Computed values

formula & symmetry & case & experiment & theory & bulk modulus [GPa] \\
\hline
L12 ScPt3 & Pm-3m, No. 221 & - & - & PBEsol & 229 \\
cubic ordered Cd0.75Hg0.25S & P-43m, No. 215 & - & - & PBEsol & 62 \\
orthorhombic SrSi & Cmcm, No. 63 & - & - & PET-OMAD-S (machine-learned potential) & 43 \\
TiSiSe & P4/nmm & - & - & PBEsol & 125 \\
tetragonal Cs2SnBr4Cl2 & I4/mmm, No. 139 & - & - & PET-OMat-S (machine-learned potential) & 8 \\
Ti3NbCN3 & P4mm & - & - & PBEsol & 301 \\
zinc-blende InP & F-43m & - & bulk modulus = 71 GPa (cubic) & PBEsol & 66 \\
Pb2Si & Fm-3m & - & - & PET-OMAD-S (machine-learned potential) & 43 \\
antifluorite Li2Se & Fm-3m, No. 225 & - & - & PBEsol & 36 \\
rock salt SrS & Fm-3m, No. 225 & at 2 GPa & SrS (Fm-3m) at ambient pressure: bulk modulus = 58 GPa & PBEsol & 62 \\
trigonal TiRu3Al2 & P-3m1, No. 164 & - & - & PBEsol & 226 \\
cubic ordered Rb0.25Li0.75I & Pm-3m, No. 221 & - & - & PBEsol & 17 \\
bcc Na & - & at 8 GPa & Na (Im-3m) at ambient pressure: bulk modulus = 6.61 GPa (299 K, adiabatic) & PET-OMAD-S (machine-learned potential) & 31 \\
trigonal SrGaGeH & P3m1, No. 156 & - & - & PET-OMAD-S (machine-learned potential) & 49 \\
cubic PtAuCu6 & Fm-3m, No. 225 & - & - & PBE & 154 \\
rhombohedral ZnGeN2 & R-3m, No. 166 & +1.2% biaxial strain in the (0001) plane & - & PBEsol & 198 \\
TaNbB2 & P4/mmm & - & - & PET-OMAD-S (machine-learned potential) & 234 \\
tetragonal TiSi2C3 & I-4m2, No. 119 & - & - & PET-OMAD-S (machine-learned potential) & 193 \\
rock-salt ZnO & Fm-3m & - & bulk modulus = 202.5 GPa (powder, 300 K, high-pressure X-ray diffraction) & PBE & 168 \\
rutile GeO2 & P42/mnm, No. 136 & started as Pnnm & bulk modulus = 265 GPa (rutile type, K' fixed at 4, high-pressure X-ray diffraction) & PBEsol & 229 \\
calcite CaCO3 & R-3c & - & bulk modulus = 74.7 GPa (adiabatic) & PBEsol & 81 \\
osbornite (TiN) & - & at 7.5 GPa & TiN (Fm-3m) at ambient pressure: bulk modulus = 292 GPa & PBEsol & 334 \\
fluorite-type PtGa2 & Fm-3m, No. 225 & on the lattice of AuGa2 & - & PBE & 61 \\
rock-salt CaSe & Fm-3m & +1% uniaxial strain along [001] & unstrained CaSe (Fm-3m): bulk modulus = 51 GPa (equation of state) & PBEsol & 51 \\
KNbO2 & P63/mmc & - & - & PBEsol & 153 \\
AlB2-type TiB2 & P6/mmm & - & bulk modulus = 244 GPa & PBEsol & 266 \\
cubic MgNi2Sn & Fm-3m, No. 225 & - & - & LDA & 143 \\
NaLi3S2 & Pn-3m & - & - & PBEsol & 38 \\
trigonal HfW3Al2C2 & P3m1, No. 156 & - & - & PBEsol & 202 \\
body-centered cubic Rb & - & - & bulk modulus = 2.6 GPa (cubic, 298 K) & PBEsol & 3 \\
tetragonal ordered Na0.5Li0.5Br & P4/mmm, No. 123 & - & - & PBEsol & 25 \\
hexagonal AlWRuC & P-6m2, No. 187 & - & - & PBEsol & 260 \\